First-principles data

We ran LAK on PbSe2Ta (P-6m2) and found that its magnetic moment is 0.0 μB/atom. When spinel CdCr2Se4 (Fd-3m) is calculated with DFT-PBE, the magnetic moment is 0.9 μB/atom. As measured, it has a net moment of 0.857 μB/atom (at a low temperature, by SQUID magnetometry, on a polycrystal). When CeSi (Pnma) is calculated with revTPSS, the magnetic moment is 0.4 μB/atom. Experimentally, it has a saturation moment per atom of 0.875 μB (orthorhombic FeB-type, single crystal). We ran HSEsol on half-Heusler FeNbSb and found that its magnetic moment is 0.0 μB/atom. When half-Heusler CoSbTi (F-43m) is calculated with B3LYP, the magnetic moment is 0.0 μB/atom. We ran SCAN on Ti2Ga (P63/mmc) (remark: in its own antiferromagnetic order) and found that its magnetic moment is 0.0 μB/atom. When B3Ca4GdO10 (Cm) is calculated with vdW-DF-cx, the magnetic moment is 0.4 μB/atom. We ran LAK on Heusler AlCo2Ti (Fm-3m) (remark: in its own antiferromagnetic order) and found that its magnetic moment is 0.0 μB/atom. Measurements on AlCo2Ti (Fm-3m) find a saturation moment per atom of 0.1875 μB (5 K, SQUID magnetometry). We ran DFT-r2SCAN on GdMnO3 (Pnma) and found that its magnetic moment is 0.6 μB/atom. We ran r2SCANh on B2 RhY and found that its magnetic moment is 0.1 μB/atom. We ran rVV10 on ClOV (Pmmn) (remark: in its own antiferromagnetic order) and found that its magnetic moment is 0.0 μB/atom. We ran optB88-vdW on schafarzikite (FeO4Sb2) (remark: in its own antiferromagnetic order) and found that its magnetic moment is 0.0 μB/atom.